PBE gives Na2LiCo3O6 [C2/m] (+3% biaxial strain in the (001) plane, other dimensions held) an E(ε) − E(0) of 15.55 meV atom⁻¹ and a mean biaxial stress (tension positive) of 8.746 GPa. HSE06@PBE predicts that periclase (magnesium oxide) (+2.4% biaxial strain in the (001) plane) has a theoretical energy band gap of 6.12 eV. Experimentally, unstrained MgO (rock-salt, Fm-3m) has a band gap of 7.8 eV (approximate). r2SCAN+rVV10 predicts that CoFe [R-3m] has a magnetic moment of 2.21 μB/atom. Measurements on CoFe (CsCl type (B2), Pm-3m) find a saturation moment per atom of 2.35 μB (atomically ordered). PBE gives Hf2CSi [R-3m, rhombohedral] (+2% biaxial strain in the (0001) plane, other dimensions held) a theoretical energy band gap of 0.00 eV. SevenNet-l3i5 (machine-learned potential) predicts that SnCu2O4 [Fd-3m, cubic] has a c11 of 147.8 GPa, a c12 of 173.0 GPa and a c44 of 52.72 GPa. revPBE gives InGaN2 [P3m1] a volume per atom of 14.4 Å^3/atom. PBE gives ZnNa2Si2O6 [Fdd2, orthorhombic] a largest Zn–ligand distance in the first coordination shell of 1.987 Å. r2SCAN predicts that GeHf2O6 [C222] has an average electron effective mass of 0.60 m₀. PET-OMAD-S (machine-learned potential) gives Sr4As2O [I4/mmm, tetragonal] (+3% uniaxial strain along [110], other dimensions held) an E(ε) − E(0) of 6.762 meV atom⁻¹ and a uniaxial stress (+ tensile, − compressive) of 2.616 GPa. PBE+D3 predicts that Zn3PbSe2Te2 [Cm, monoclinic] (+2.4% biaxial strain in the (010) plane) has a volume per atom of 30.0 Å^3/atom. HSE06@PBE predicts that Ga3AlO6 [Cm] (-2.4% biaxial strain in the (100) plane) has a theoretical energy band gap of 4.40 eV. In the lab, Al0.5Ga1.5O3 (alloy, monoclinic beta, C2/m) shows a band gap of 5.15 eV (film, XPS energy loss onset). PBE predicts that Fe4ErC [P6/mmm, hexagonal] has a volume per atom of 12.4 Å^3/atom. r2SCAN predicts that MoRu3 [P3m1] has a volume per atom of 14.1 Å^3/atom. r2SCAN gives NbZrN2 [Imma, orthorhombic] (+1% uniaxial strain along [100], other dimensions held) a nearest-neighbor distance averaged over all atoms of 2.246 Å, a shortest center-to-vertex distance in the Nb coordination polyhedron of 2.241 Å and a largest Nb–ligand distance in the first coordination shell of 2.260 Å. r2SCAN gives VRbCsF5 [Cmcm, orthorhombic] a largest single-site spin moment (m_max) of 1.840 μB. EAM (force field) gives fcc platinum a Voigt–Reuss–Hill shear modulus of 42.99 GPa, a Hill-averaged Young's modulus of 121.6 GPa, a c11 of 264.8 GPa, a c12 of 222.5 GPa and a c44 of 68.95 GPa. Experimentally, it has a shear modulus of 61 GPa (fcc), a Young's modulus of 169 GPa (fcc, 293 K, dynamic), a C11 of 346.7 GPa (fcc, 298 K), a C12 of 250.7 GPa (single crystal, 300 K) and a C44 of 76.5 GPa (fcc). PBEsol gives MnTiSr2O6 [P4/mmm, tetragonal] (-1.6% biaxial strain in the (001) plane) (remark: not the ground state; doubtful) a DOS within ~0.2 eV of E_F of 0.066 states/eV per atom and a spin polarization near E_F of 98.83 %. WC predicts that L12 Al3Lu (+2% biaxial strain in the (001) plane) has a DOS within ~0.2 eV of E_F of 0.352 states/eV per atom. PBE+U predicts that CrBa2SeO6 [Fm-3m, cubic] has a volume per atom of 13.2 Å^3/atom. PET-OMAD-S (machine-learned potential) gives bismuth antimonide [Fm-3m, cubic] a Voigt–Reuss–Hill shear modulus of 24.07 GPa, a Hill-averaged Young's modulus of 62.07 GPa and an E − E(R3m) of 25.40 meV atom⁻¹. r2SCAN gives SnPbSeTe [P4/mmm, tetragonal] (+3.6% biaxial strain in the (001) plane) a volume per atom of 33.2 Å^3/atom. PW91+U gives MnGaSr2O5F [Pmmm, orthorhombic] (+4.5% shear strain between [100] and [001]) (remark: not the ground state; doubtful) a DOS within ~0.2 eV of E_F of 0.111 states/eV per atom and a spin polarization near E_F of 17.70 %. r2SCAN predicts that MgInAlO4 [R3m] (remark: without LO-TO splitting) has an ω_max(Γ) of 724 cm^-1. HSEsol predicts that ordered Hf0.5Zr0.25Ti0.25O2 [Cmmm, orthorhombic] (-2.4% biaxial strain in the (010) plane) has a theoretical energy band gap of 4.34 eV. PBE predicts that Rb2Ge2Cl3I3 [Pmmm] has a formation energy per atom of -1.10 eV/atom. PBE+SOC gives MoZrN2 [P-3m1, trigonal] (+1% uniaxial strain along [1-100]) a DOS within ~0.2 eV of E_F of 0.342 states/eV per atom and a ⟨v_F⟩ of 3.330 10⁵ m/s. PBE predicts that Hf3TiO8 [P4/mmm] (on the lattice of Hf3ZrO8) (remark: doubtful) has an average electron effective mass of 2.25 m₀. WC predicts that Pb3ZrHf2O9 [Pmm2] (remark: doubtful) has a hole effective mass m_h* harmonically averaged over directions of 0.544 m₀. EAM (force field) predicts that Co8Mo3Ti [P-4m2, tetragonal] (+1% biaxial strain in the (001) plane) has an E(ε) − E(0) of 1.814 meV atom⁻¹ and a mean biaxial stress (tension positive) of 2.177 GPa. PBE0@PBE gives Si2GeO6 [C222] a theoretical E_g^dir of 7.482 eV. vdW-DF-cx gives Sn2VTaS6TeSe [P3m1, trigonal] (+2.4% biaxial strain in the (0001) plane, other dimensions held) a magnetic moment of 0.10 μB/atom. PET-OMat-S (machine-learned potential) gives Nb4W3 [R-3m, rhombohedral] a formation energy per atom of 0.33 eV/atom.